Computed values

At the r2SCAN+D3(BJ) level, CuInS2 (space group Pnma, no. 62) (remark: doubtful: it includes the strain energy of another functional's geometry) shows a formation energy per atom of -0.63 eV per atom. As measured, CuInS2 (I-42d) has a formation enthalpy of -0.5744 eV/atom.

According to PBE0-1/3, the P_B^{0} defect in Ca3BPO3 (space group P63/mmc, no. 194) (48-atom cell) has a calculated width of the largest electronic gap close to E_F of 4.400 eV and a calculated electronic gap between occupied and empty levels of 4.400 eV.

According to r2SCAN meta-GGA, a (010) film of TiRh2 (about 8 Å thick, with Ni for the outermost Rh) has a vacuum work function of 4.11 eV.

According to DFT (PBEsol), the V_Nb^{0} defect (site 1 of 3) in Nb7Rh (space group R-3m, no. 166) (32-atom cell) has a DOS within ~0.4 eV of E_F of 0.950 states/eV per atom.

At the DFT (PBEsol) level, VMoSiGe3 (space group Cm, no. 8) shows a polycrystalline longitudinal sound velocity of 6.796 km s⁻¹, a S-wave velocity of the polycrystalline material of 4.218 km s⁻¹ and an elastic Debye temperature θ_D of 572.4 K.

At the MS1 level, the (001) surface plane of RhBiSe (space group P213, no. 198) (12.6 Å film) (remark: doubtful: it includes the strain energy of another functional's geometry) shows an E_surf of 0.84 J/m².

According to r2SCAN meta-GGA, the (010) surface plane of FePd3Cu (space group Cmcm, no. 63) (8.9 Å film) has a DOS within ~0.2 eV of E_F of 0.393 states/eV per atom, a DOS spin polarization near E_F of -33.72 % and a maximum atom-resolved spin moment of 3.559 μB.

At the DFT (PBEsol) level, Co2Al (space group Cmmm, no. 65) shows a DOS within ~0.2 eV of E_F of 0.977 states/eV per atom, a DOS spin polarization near E_F of -45.16 % and a maximum atom-resolved spin moment of 1.696 μB.